Calculated properties

When w-BN [P63mc] (+2.4% uniaxial strain along [1-100]) is calculated with r²SCAN, the cell parameter a is 2.591 Å, the c-axis length is 4.207 Å, the volumetric mass density is 3.417 g/cm^3, the ⟨dNN⟩ is 1.568 Å, the minimum first-shell distance around B is 1.568 Å and the maximum distance from B to its first-shell neighbors is 1.593 Å. When unstrained BN (wurtzite, P63mc) is measured, a = 2.555, c = 4.21 Å (298 K) and the density is 3.47 g/cm³ (calculated from X-ray data).
We ran r²SCAN on trigonal Al2GaP2As [#156] (under 2 GPa) and found that its cell parameter a is 3.885 Å, its c-axis length is 9.509 Å, its volumetric mass density is 3.482 g/cm^3, its ⟨dNN⟩ is 2.362 Å, its minimum first-shell distance around P is 2.350 Å and its maximum distance from P to its first-shell neighbors is 2.368 Å.
When triclinic SnCu2BeSeS3 [#1] (under 10 GPa) is calculated with HSE06, the cell parameter a is 5.200 Å, the b-axis lattice constant is 5.237 Å, the c-axis length is 6.276 Å, the volumetric mass density is 5.136 g/cm^3, the ⟨dNN⟩ is 2.144 Å and the minimum first-shell distance around S is 2.036 Å.
When V2In [I4/mmm] (-2% biaxial strain in the (001) plane) is calculated with r²SCAN, the cell parameter a is 3.121 Å, the c-axis length is 9.559 Å, the volumetric mass density is 7.729 g/cm^3, the ⟨dNN⟩ is 2.598 Å, the minimum first-shell distance around In is 2.880 Å and the maximum distance from In to its first-shell neighbors is 3.121 Å.
When orthorhombic BeCsBr3 [#36] is calculated with HSE06, the cell parameter a is 7.594 Å, the b-axis lattice constant is 15.28 Å, the c-axis length is 6.281 Å, the volumetric mass density is 3.477 g/cm^3, the ⟨dNN⟩ is 2.469 Å and the average distance d_avg from Cs to the 8 nearest atoms is 3.799 Å.
We ran HSE06 on triclinic V2CuO6 [#2] ([001] axis strained uniaxially by +0.5%) and found that its cell parameter a is 3.593 Å, its b-axis lattice constant is 5.063 Å, its c-axis length is 6.828 Å, its volumetric mass density is 3.660 g/cm^3, its ⟨dNN⟩ is 1.719 Å and its minimum first-shell distance around V is 1.629 Å. When V2CuO6 (triclinic, P-1) is measured, a = 9.168, b = 3.543, c = 6.478 Å (crystal structure determination, on the paper's own axes).
When tetragonal Al3Ni2Pt [#123] is calculated with r²SCAN, the cell parameter a is 2.935 Å, the c-axis length is 8.811 Å, the volumetric mass density is 8.610 g/cm^3 and the ⟨dNN⟩ is 2.515 Å.
When trigonal SnTiZrS6 [#156] ([11-20] axis strained uniaxially by +2%) is calculated with r2SCAN+D3(BJ), the cell parameter a is 3.596 Å, the c-axis length is 17.40 Å, the volumetric mass density is 3.793 g/cm^3, the ⟨dNN⟩ is 2.510 Å, the minimum first-shell distance around Zr is 2.540 Å and the maximum distance from Zr to its first-shell neighbors is 2.557 Å.
We ran r²SCAN on monoclinic SiGeO4 [#9] ((001)-plane biaxial strain: -0.8%) and found that its cell parameter a is 4.952 Å, its b-axis lattice constant is 8.795 Å, its c-axis length is 8.431 Å, its volumetric mass density is 2.979 g/cm^3, its minimum first-shell distance around Si is 1.617 Å and its maximum distance from Si to its first-shell neighbors is 1.623 Å.
When orthorhombic PdKCsCl4 [#47] ((001)-plane biaxial strain: +3%) is calculated with r²SCAN, the cell parameter a is 4.430 Å, the b-axis lattice constant is 7.254 Å, the c-axis length is 7.590 Å, the volumetric mass density is 2.861 g/cm^3, the ⟨dNN⟩ is 2.646 Å and the minimum first-shell distance around Pd is 2.325 Å.
We ran r²SCAN on InAlP2 [P3m1] (-2.25% uniaxial strain along [0001]) and found that its cell parameter a is 4.027 Å, its c-axis length is 6.460 Å, its volumetric mass density is 3.729 g/cm^3, its ⟨dNN⟩ is 2.400 Å, its minimum first-shell distance around P is 2.341 Å and its maximum distance from P to its first-shell neighbors is 2.531 Å.
When rhombohedral Cd4SSeTe2 [#160] is calculated with r²SCAN, the cell parameter a is 4.442 Å, the c-axis length is 43.55 Å, the volumetric mass density is 5.461 g/cm^3 and the ⟨dNN⟩ is 2.677 Å.
We ran r²SCAN on orthorhombic In6PSb5 [#21] (under 2 GPa) and found that its cell parameter a is 6.363 Å, its b-axis lattice constant is 19.06 Å, its c-axis length is 6.365 Å, its volumetric mass density is 5.715 g/cm^3, its ⟨dNN⟩ is 2.699 Å and its minimum first-shell distance around In is 2.577 Å.
When orthorhombic Mg6SiSn [#38] is calculated with r²SCAN (remark: doubtful: the k-mesh, or the interpolation on it, may be too coarse), the cell parameter a is 5.043 Å, the b-axis lattice constant is 6.264 Å and the c-axis length is 10.75 Å.
When monoclinic KAsF4 [#5] is calculated with r²SCAN (remark: doubtful: two programs disagree under PBEsol), the cell parameter a is 7.833 Å and the minimum first-shell distance around As is 1.762 Å.
We ran r²SCAN on AlB2PAs2 [Imm2] and found that its cell parameter a is 3.520 Å, its b-axis lattice constant is 10.56 Å, its c-axis length is 5.096 Å, its volumetric mass density is 4.024 g/cm^3, its ⟨dNN⟩ is 2.075 Å and its minimum first-shell distance around P is 1.981 Å.